{"compound": "TiRhNiCu", "space_group": "Pmmm", "method": "OFR2", "volume [Å³/atom]": 12.5}
{"compound": "Ta₃HfV₂C₆", "space_group": "P4mm", "method": "PBEsol", "remark": "without LO-TO splitting", "highest zone-center phonon [cm-1]": 739}
{"compound": "Sr₃Cu₂Mg₂P₄", "space_group": "P3̄m1", "method": "PBEsol", "shear modulus (Hill average) [GPa]": 47.06, "Young's modulus (Hill average) [GPa]": 114.0, "elastic constant C11 [GPa]": 140.2, "elastic constant C12 [GPa]": 39.42, "elastic constant C13 [GPa]": 33.57}
{"compound": "Pt₆GaSb", "space_group": "Fm3̄m", "method": "r2SCAN", "lowest optical phonon at the zone centre (negative if imaginary) [cm⁻¹]": -54.24}
{"compound": "NiSe2", "space_group": "P-3m1", "method": "rVV10", "volume [Å³/atom]": 19.0, "experiment": "NiSe2 (Pa-3): volume 17.67 Å³/atom (diffraction)"}
{"compound": "FeRu₃Pt₈", "space_group": "C2/m", "method": "r2SCAN", "remark": "not the ground state; doubtful", "formation energy [eV/atom]": -0.09}
{"compound": "InGa₅As₆", "space_group": "P3m1", "method": "r2SCAN", "remark": "without LO-TO splitting", "highest zone-center phonon [cm-1]": 278}
{"compound": "V₃Mo₃Sb₂", "space_group": "R32", "method": "rVV10", "density of states within about 0.2 eV of the Fermi level [states/eV per atom]": 0.685}
{"compound": "Pb₄Cd₂Se₃S₃", "space_group": "C2", "method": "PBEsol", "remark": "doubtful: it relaxed to a cell whose proportions differ from the given one's by over 8%", "hole mass (harmonic mean over directions) [m_e]": 0.222, "highest zone-centre vibration of the computed cell [cm⁻¹]": 212.4, "energy of mixing from Pb2CdS3 and Pb2CdSe3 in the Immm structure [meV/atom]": 6.274}
{"compound": "CuNb₅", "space_group": "Cmmm", "method": "PET-OMat-S (machine-learned potential)", "shear modulus (Hill average) [GPa]": 29.97, "Young's modulus (Hill average) [GPa]": 84.62, "Poisson's ratio (Hill average)": 0.411, "longitudinal speed of sound in a polycrystal [km/s]": 4.883, "transverse speed of sound in a polycrystal [km/s]": 1.893, "elastic Debye temperature [K]": 246.3}
{"compound": "Ga₂BP₃", "space_group": "P3m1", "method": "PBEsol", "formation energy [eV/atom]": -0.19}
{"compound": "Al₆C₃TeS₂", "space_group": "C2", "method": "PET-OMat-S (machine-learned potential)", "transverse speed of sound in a polycrystal [km/s]": 4.192, "elastic Debye temperature [K]": 543.4}